Calculated properties

DFT (r2SCAN) predicts that rhombohedral potassium metaniobate in R3m, no. 160 has a formation enthalpy of -2.78 eV/atom. Experimentally, KNbO3 (orthorhombic perovskite, Amm2) has a formation enthalpy of -1336 kJ/mol (powder, 298 K, oxide melt solution calorimetry with thermochemical cycle).
DFT (r2SCAN) gives Pb₅Te₄I in I4/m, no. 87 a formation enthalpy of -0.43 eV/atom.
DFT (r2SCAN) gives SrCaHgSn in P4/nmm, no. 129 a formation enthalpy of -0.74 eV/atom.
r2SCAN+rVV10 predicts that CaSnTe2 in P4/nmm has a formation enthalpy of -1.09 eV/atom.